Calculated properties

## Cs2RbTlBr6 (Fm-3m)
HSE06 results
calculated least direct gap: 2.76 eV

## Bi2 Sr3 (R-3c, #167)
r²SCAN+rVV10 results
calculated least direct gap: 0.94 eV

## Cu1 F4 Pd1 (Cc, #9)
r²SCANh results
calculated least direct gap: 2.39 eV
density: 5.41 g/cm³

## Br2 Tl1 (I41/a, #88)
HSE06 results
calculated least direct gap: 2.52 eV

## SrBi2O4 (R-3m)
HSE06 results
calculated least direct gap: 3.75 eV

## CuGaSi2P4 (I-42m)
HSE06 results
calculated least direct gap: 1.26 eV

## Ge1 Li2 O4 Zn1 (I-42m, #121)
HSE06 results
calculated least direct gap: 4.92 eV
density: 4.18 g/cm³

## Cl1 H1 O1 (P41, #76)
r²SCAN+D4 results
calculated least direct gap: 3.29 eV

## Bi1 Ga1 Mg2 S5 (P3m1, #156)
r²SCAN results
calculated least direct gap: 1.45 eV

## Br3 Rb1 Tl1 (C2/m, #12)
r²SCAN results
calculated least direct gap: 2.13 eV

## YCuS2 (P212121)
HSE06 results
calculated least direct gap: 2.11 eV
density: 4.44 g/cm³
energy above competing phases: 44 meV/atom

## Co1 Mg5 O6 (C2/m, #12)
r²SCAN+U results
calculated least direct gap: 3.50 eV

## Ba1 O6 Ra2 W1 (R-3, #148)
HSE06 results
calculated least direct gap: 4.27 eV

## RbAu (Fm-3m)
HSE06 results
calculated least direct gap: 2.64 eV

## I2 S6 Se2 (P2/c, #13)
r²SCAN+D4 results
calculated least direct gap: 2.02 eV

## Al1 H4 K1 (I41/amd, #141)
HSE06 results
calculated least direct gap: 6.60 eV

## K2 Mn1 S2 (Ibam, #72)
GGA-PBE results
calculated least direct gap: 2.13 eV

## Ba2 Bi1 Mg1 Sb1 (Cmc21, #36)
HSE06 results
calculated least direct gap: 1.25 eV
density: 5.31 g/cm³
energy above competing phases: 2 meV/atom

## Sr5Sn2As6 (Pbam)
r²SCANh results
calculated least direct gap: 0.85 eV
density: 4.93 g/cm³

## Na2LiAsS4 (I-42m)
HSE06 results
calculated least direct gap: 3.00 eV
density: 2.33 g/cm³

## PbSb2O6-type SrSb2O6 (P-31m)
HSE06 results
calculated least direct gap: 5.06 eV

## Cs1 S2 Sb1 (C2/c, #15)
r²SCAN+rVV10 results
calculated least direct gap: 1.97 eV

## Ba1 Be1 O4 Ti1 (Cm, #8)
HSE06 results
calculated least direct gap: 5.93 eV

## LiGaO2 (P41212)
HSE06 results
calculated least direct gap: 5.12 eV
observed: LiGaO2 (Pna21): optical gap 5.6 eV (at an unstated temperature, on a sample made by ion exchange)

## tetragonal double perovskite Sr2CdWO6 (I4/m, #87)
r²SCANh results
calculated least direct gap: 4.45 eV
density: 6.96 g/cm³
energy above competing phases: 17 meV/atom

## I2 Zr1 (C2/m, #12)
r²SCAN+D3 results
calculated least direct gap: 0.65 eV
observed: I2 Zr1 (α (β-MoTe2 type), P21/m): band gap 0.1 eV (approximate, electrical)

## Ca2 Cu1 P3 Zn2 (P63/mmc, #194)
HSE06 results
calculated least direct gap: 1.28 eV

## Mo5Te7Se3 (R3m)
HSE06 results
calculated least direct gap: 0.23 eV

## LiMgSi3N5 (P21)
GGA-PBE results
calculated least direct gap: 4.18 eV

## C2 K1 Pt1 Rb1 (P-3m1, #164)
HSE06 results
calculated least direct gap: 1.74 eV

## Lu1 Na1 O2 (R-3m, #166)
HSE06 results
calculated least direct gap: 5.69 eV

## Ca5 Sn3 Sr1 (P3m1, #156)
HSE06 results
calculated least direct gap: 0.96 eV